First-principles data

trigonal ordered CdSe0.5Te0.5 (P3m1, No. 156), (0001)-plane biaxial strain: +0.8% / PBE+D3(BJ) / strain-induced change in total energy 0.875 meV atom⁻¹ / average of the two in-plane principal stresses (tension taken as positive) 0.555 GPa
tetragonal Pt3Ni3P2 (P-4m2, No. 115) / PBEsol / density of states N(E) averaged over approximately EF ± 0.2 eV 0.871 states/eV per atom
monoclinic ordered W0.5Mo0.5SSe (Pm, No. 6), (001)-plane biaxial strain: -0.5% / PBE+D3(BJ) / calculated lowest direct bandgap 1.143 eV [experiment: W0.5Mo0.5SSe (alloy, P63/mmc): optical gap = 1.74 eV (nanostructure, UV-Vis absorbance)]
MgNb2O6 (P42/mnm) / PBE / calculated energy gap 2.17 eV [experiment: MgNb2O6 (Pbcn): optical gap = 4.2 eV (single crystal, 15 K, optical absorption edge)]
hexagonal ZrNbN2 (P-6m2, No. 187) / PBEsol / mean atomic volume 11.1 Å^3/atom
LiCdH2 (P4/mmm), at 10 GPa / LDA / mean atomic volume 9.5 Å^3/atom
NbWS2Se2, nanosheet, in-plane εxx = εyy = +1.5% / PBE (remark: doubtful) / workfunction 5.80 eV
tetragonal Cr2MoO9 (P4/mmm, No. 123) / LDA / mean atomic volume 12.0 Å^3/atom
tetragonal VMoN2 (P4/mmm, No. 123), 3 GPa / PBEsol / density of states N(E) averaged over approximately EF ± 0.2 eV 0.791 states/eV per atom / spin polarization ratio near the Fermi energy 15.41 %
hexagonal HfTaN2 (P-6m2, No. 187) / PET-OMAD-S (machine-learned potential) / heat of formation -1.60 eV per atom
trigonal Co2PtSi6 (P-3m1, No. 164) / PBEsol / heat of formation -0.54 eV per atom
BiTeCl, nanosheet, uniaxial strain εxx = +0.8%, x ∥ shortest lattice vector / PBE+D3 (remark: without LO-TO splitting) / maximum zone-center phonon frequency (no LO-TO splitting) 188 1/cm
InGaZnO4 (R3m), +2% biaxial strain in the (0001) plane / PBEsol / mean atomic volume 11.9 Å^3/atom
rhombohedral ordered GaP0.2Sb0.8 (R3m, No. 160), fixed In5PSb4 cell / SCAN / calculated energy gap 0.00 eV
orthorhombic AlW2 (Fmmm, No. 69) / EAM (force field) (remark: doubtful: it relaxed to a cell whose proportions differ from the given one's by over 8%) / mean atomic volume 16.7 Å^3/atom
Zn2SeTe (R3m), +1.2% biaxial strain in the (0001) plane / Stillinger-Weber (force field) / strain-induced change in total energy 3.357 meV atom⁻¹ / average of the two in-plane principal stresses (tension taken as positive) 1.663 GPa